First-principles data

Task: estimate the HSE result for tetragonal HgCdS2 (space group P-4m2).
Answer: computed band gap 1.35 eV

Q: What does GGA-PBEsol give for In3Ga2AlAs6 (space group Cm)?
A: The computed band gap is 0.00 eV.

Task: estimate the HSE06@PBE result for tetragonal ZnNaP (space group P4/nmm) (uniaxial [001] strain of -1.5%).
Answer: computed band gap 1.64 eV

Q: What does LAK give for Ba4PdO6 (space group R-3c) (+2.4% biaxial strain in the (10-10) plane)?
A: The computed band gap is 1.62 eV.

Task: estimate the r2SCAN+D3(BJ)-ATM result for Ti5MoIr6 (space group Pm) (+1.5% biaxial strain in the (010) plane).
Answer: computed band gap 0.00 eV

Q: What does rVV10 give for trigonal GaAlAs2 (space group P-3m1)?
A: The computed band gap is 0.00 eV.

Q: What does GGA-PBEsol give for tetragonal CuBa2HgO4 (space group P4/mmm) ((001)-plane biaxial strain: -1.5%)?
A: The computed band gap is 0.00 eV.

Q: What does r²SCAN give for trigonal Ga3B3N5Sb (space group P3m1)?
A: The computed band gap is 0.00 eV.

Q: What does HSE06@PBE give for monoclinic NbTaLi2O6 (space group C2) (uniaxial [010] strain of +1.2%)?
A: The computed band gap is 5.74 eV.

Q: What does GGA-PBE give for monoclinic SiGe9 (space group Cm)?
A: The computed band gap is 0.00 eV.

Task: estimate the AM05 result for orthorhombic Al2W (space group Cmmm).
Answer: computed band gap 0.00 eV

Task: estimate the GGA-PBEsol result for Hg5SeTe4 (space group I4/mmm) (on the lattice of Pb5SeTe4).
Answer: computed band gap 0.00 eV

Task: estimate the GGA-PBE result for ilmenite NaSbO3 (space group R-3).
Answer: computed band gap 2.63 eV
As measured, NaSbO3 (R-3) has a band gap of 3.6 eV (ilmenite).

Task: estimate the GGA-PBEsol result for ZnNiTe2 (space group P-3m1) (on the lattice of MnNiTe2).
Answer: computed band gap 0.00 eV

Task: estimate the WC result for monoclinic Hf2SiGe (space group C2/m) (with the lattice vectors of Ti2SiGe).
Answer: computed band gap 0.00 eV

Q: What does optB88-vdW give for trigonal Mo2SeTe3 (space group P3m1)?
A: The computed band gap is 0.52 eV.

Task: estimate the GGA-PBEsol result for B3AlN2As2 (space group P3m1).
Answer: computed band gap 0.00 eV

Q: What does r²SCAN give for monoclinic Hf4Se5Te3 (space group Cm) (33% unlike-species pairs, Cm ordering)?
A: The computed band gap is 0.00 eV.

Task: estimate the HSE06@PBE result for beta-sodium disulfide ((0001)-plane biaxial strain: +1%).
Answer: computed band gap 2.40 eV

Q: What does GGA-PBE give for Tl2InScF6 (space group Fm-3m) (on the lattice of Tl2InGaF6)?
A: The computed band gap is 1.57 eV.

Q: What does HSE06@PBE give for orthorhombic Ga2B3P5 (space group Imm2) (ε = +2.4% along [001], all other strain components zero)?
A: The computed band gap is 0.96 eV.

Task: estimate the GGA-PBE result for CoCuSn2 (space group Pnnm).
Answer: computed band gap 0.00 eV

Task: estimate the HSE06@PBE result for orthorhombic GaInP2 (space group Amm2).
Answer: computed band gap 1.64 eV
In the lab, GaInP2 (phase not stated) shows a band gap of 1.86 eV (lattice-matched to GaAs; varies with ordering).

Task: estimate the r2SCAN0 result for In2SbAs (space group P-4m2) (on the lattice of Ga2SbAs).
Answer: computed band gap 1.67 eV
As measured, InAs0.50Sb0.50 (alloy, zinc blende, F-43m) has a band gap of 0.11 eV (film, 5 K, magneto-infrared transmission).

Task: estimate the PBE+D3(BJ) result for trigonal GeSi5C6 (space group P31m).
Answer: computed band gap 2.42 eV

Q: What does HSE give for tetragonal Ti2PbSrO6 (space group I4mm) (uniaxial [100] strain of +1.5%)?
A: The computed band gap is 3.31 eV.
In the lab, Pb0.5Sr0.5TiO3 (alloy) shows an optical gap of 3.55 eV (film).

Task: estimate the HSE result for CdSb-type zinc monoantimonide.
Answer: computed band gap 0.64 eV
Measurements on ZnSb (Pbca) find a band gap of 0.56 eV (orthorhombic, 0 K).

Q: What does GGA-PBEsol give for monoclinic Pd4LaCaGe4 (space group C2/m)?
A: The computed band gap is 0.00 eV.

Q: What does HSE06@PBE give for a 2D form of MoWS4 (in-plane εxx = εyy = +1%)?
A: The computed band gap is 2.09 eV.

Q: What does HSE06@PBE give for monoclinic ZrSSe (space group C2/m) (uniaxial [010] strain of -0.75%)?
A: The computed band gap is 1.19 eV.
As measured, unstrained ZrSSe (alloy, P-3m1) has a band gap of 1.32 eV (optical absorption).

Task: estimate the GGA-PBEsol result for CaHF (space group F-43m).
Answer: computed band gap 4.50 eV

Task: estimate the HSE result for rhombohedral Ru4SiGe3 (space group R3).
Answer: computed band gap 0.60 eV